Computed values

## Au₃Mg₂ (P3̄m1, no. 164)
r2SCAN meta-GGA results
remark: doubtful: it includes the strain energy of another functional's geometry
formation energy: -0.43 eV/atom

## titanium carbide (R3m, no. 160)
PET-OMat-S (machine-learned potential) results
formation energy: -0.01 eV/atom
measured: TiC (NaCl type, Fm-3m): formation enthalpy -185 kJ/mol (298 K)

## Co₃PdCu₂ (P3m1, no. 156)
GGA-PBE results
formation energy: 0.10 eV/atom

## NbWB₄ (P6̄m2, no. 187)
optB86b-vdW results
remark: doubtful: it includes the strain energy of another functional's geometry
formation energy: -0.49 eV/atom

## sodium tetraiodoindate (P3m1, no. 156)
DFT-LDA results
formation energy: -0.95 eV/atom

## B2 AlRu (Pm3̄m, no. 221)
GGA-PBEsol results
formation energy: -0.62 eV/atom
measured: formation enthalpy -124 kJ/mol, or -0.643 eV per atom (give or take 0.017, by direct synthesis calorimetry)

## CuPt7 (Fm-3m)
PET-OMat-S (machine-learned potential) results
formation energy: -0.07 eV/atom

## GdPt₄P₆ (C2/c, no. 15)
PBE+U results
formation energy: -0.83 eV/atom

## BaSnF4 (P21)
GGA-PBE results
formation energy: -3.06 eV/atom

## tantalum trialuminide (P4/mmm, no. 123)
GGA-PBEsol results
formation energy: -0.10 eV/atom
measured: TaAl3 (I4/mmm): formation enthalpy -95.3 kJ/mol (298 K, Knudsen effusion mass spectrometry)

## GaAlP2 (P3m1)
GGA-PBE results
remark: doubtful: it includes the strain energy of another functional's geometry
formation energy: -0.51 eV/atom

## Hf₃NbO₈ (P2/m, no. 10)
LAK results
remark: doubtful: it includes the strain energy of another functional's geometry
formation energy: -3.63 eV/atom

## SnWS₃Se (P3m1, no. 156)
rev-vdW-DF2 results
formation energy: -0.42 eV/atom

## ZnInGe (F4̄3m, no. 216)
r2SCAN meta-GGA results
formation energy: 0.20 eV/atom

## ZrSi₂CGe₂ (Imm2, no. 44)
DFT-LDA results
formation energy: 0.12 eV/atom

## Li₄ZrS₃O (Cmc2₁, no. 36)
GGA-PBE results
formation energy: -1.62 eV/atom

## W2B (I4/mcm)
r2SCAN meta-GGA results
formation energy: -0.26 eV/atom
measured: formation enthalpy -65.3 kJ/mol (tetragonal C16 CuAl2-type, 298 K)

## BaPr2CoS5 (I4/mcm)
GGA-PBE results
formation energy: -1.95 eV/atom

## germanium monoxide (Cmc2₁, no. 36)
MACE-MPA-0 (machine-learned potential) results
remark: doubtful: it includes the strain energy of another functional's geometry
formation energy: -1.13 eV/atom
measured: GeO (phase not stated): formation enthalpy -261.9 kJ/mol (298 K)

## Hf₄Pt₇Ge₆ (Im3̄m, no. 229)
PW91 results
remark: doubtful: it includes the strain energy of another functional's geometry
formation energy: -0.62 eV/atom

## TaW (Cmmm)
r2SCAN meta-GGA results
formation energy: -0.06 eV/atom

## LaCo₂As₂ (I4/mmm, no. 139)
GGA-PBEsol results
formation energy: -0.79 eV/atom

## 2H-silicon carbide, starting from the wurtzite structure
r2SCAN meta-GGA results
formation energy: -0.36 eV/atom
measured: SiC (phase not stated): formation enthalpy -66.2 kJ/mol (298 K)

## Ta2HfC3 (Immm)
GGA-PBEsol results
formation energy: -0.81 eV/atom